First-principles data

GW (G₀W₀@r2SCAN) gives Bi₂TeSe₂ (R3m) (start: r²SCAN) a calculated band gap E_g of 1.05 eV. As measured, Bi2TeSe2 (alloy, R-3m) has a band gap of 0.25 eV (ARPES at 10-80 K).

HSE06 gives BaLa₂TiO₆ (Pc) a calculated band gap E_g of 4.79 eV.